According to MS2, a sheet of CuO has a WF of 4.64 eV.

According to PET-OMAD-S (machine-learned potential), SrBr2 [P42/mnm, tetragonal] (on the lattice of CaBr2) (remark: without LO-TO splitting) has a highest-frequency Γ mode without LO–TO splitting of 206 cm^-1.

According to DFT (LDA), TiFePt2Ni4 [Pmmm, orthorhombic] has a magnetization M of 0.59 μB per atom.

According to bond-order (force field), Cd2SeTe [P3m1, trigonal] (-3% biaxial strain in the (0001) plane) has a lowest optical phonon frequency at Γ (imaginary shown as negative) of 53.82 cm^-1.

According to r²SCAN+rVV10, PbSnBr4 [R-3m] has an atomic volume of 34.3 Å3/atom.

At the DFT (r2SCAN) level, LiBa2ReO6 [Fm-3m] (on the lattice of LiSr2ReO6) shows a calculated bandgap energy of 2.33 eV.

At the rev-vdW-DF2 level, SnGeO2 [Cmc21] (at 2 GPa) shows a calculated bandgap energy of 1.35 eV.

At the DFT (PBEsol) level, Ni3Cu5 [Cm] (+1.5% biaxial strain in the (001) plane) shows a distance from Cu to its farthest first-shell neighbor of 2.553 Å and a relative change in the (001) interplanar spacing of -1.685 %.

At the DFT (PBEsol) level, tetragonal PdO [P42/mmc] shows an atomic volume of 12.4 Å3/atom. When it is measured, the volume is 12.23 Å³/atom (diffraction).

According to DFT (LDA), a sheet of HfS2 (+2% uniaxial strain along a shortest lattice vector) has a calculated bandgap energy of 1.08 eV.

According to DFT (PBEsol), HfWZr2Si4 [Pm, monoclinic] has a density of states within about 0.2 eV of the Fermi energy of 0.489 states/eV per atom.

At the MACE-MPA-0+D3(BJ) (machine-learned potential) level, Li8SnO6 [P63cm, hexagonal] shows an isotropic shear modulus μ (Hill approximation) of 44.95 GPa, an isotropic Young's modulus in the Voigt–Reuss–Hill (VRH) scheme of 114.1 GPa, a C11 of 140.4 GPa, a C12 of 61.98 GPa, a C13 of 51.60 GPa and a C33 of 132.7 GPa.

According to DFT (PBEsol), Sc2InGaO6 [R3, rhombohedral] (+1.5% uniaxial strain along [1-100]) has a static dielectric constant of 17.9.

According to DFT (PBE), CdMnO2 [R-3m, rhombohedral] (+1.5% biaxial strain in the (0001) plane) (remark: not the ground state) has a length of lattice vector a of 3.313 Å, a c-axis length of 15.86 Å, a density ρ of 6.585 g/cm^3, an average nearest-neighbor distance of 2.288 Å, a shortest Mn nearest-neighbour distance of 2.247 Å and a distance from Mn to its farthest first-shell neighbor of 2.247 Å.

According to DFT (PBEsol), Mg2Cd3Zn3O8 [P3m1, trigonal] (+1.2% biaxial strain in the (11-20) plane) has an atomic volume of 13.6 Å3/atom.

At the DFT (LDA) level, ZrTe2 [P-3m1, trigonal] shows an atomic volume of 27.6 Å3/atom.

At the DFT (PBEsol) level, L21-Ni2TiAl shows a lowest optical phonon frequency at Γ (imaginary shown as negative) of 117.5 cm^-1.

According to DFT (PBE), Pb2HfTiO6 [Pmm2] (-1% biaxial strain in the (001) plane) has an E_strain of 1.314 meV per atom and a mean biaxial stress (tension positive) of -1.414 GPa.

According to r²SCAN+SOC, TiSSe [P-3m1, trigonal] has a total density of states (TDOS) at E_F of 0.165 states/eV per atom.

At the DFT (PBEsol) level, K2HgF2Cl2 [I4/mmm, tetragonal] shows a calculated minimum vertical band gap of 3.303 eV.

According to vdW-DF-cx, Cu2GaBS4 [I-4, tetragonal] (remark: doubtful: it includes the strain energy of another functional's geometry) has a formation enthalpy of -0.56 eV/atom.

At the DFT (PBEsol) level, GeSi2N4 [P21/m, monoclinic] (at 5 GPa) shows an atomic volume of 10.8 Å3/atom.

According to vdW-DF, CuAu-ordered GaAlN2 has an atomic volume of 11.5 Å3/atom.

At the SevenNet-0 (machine-learned potential) level, CoNiGeSi [P21, monoclinic] (-0.5% biaxial strain in the (010) plane) shows an E_strain of 0.389 meV per atom and a mean biaxial stress (tension positive) of -1.053 GPa.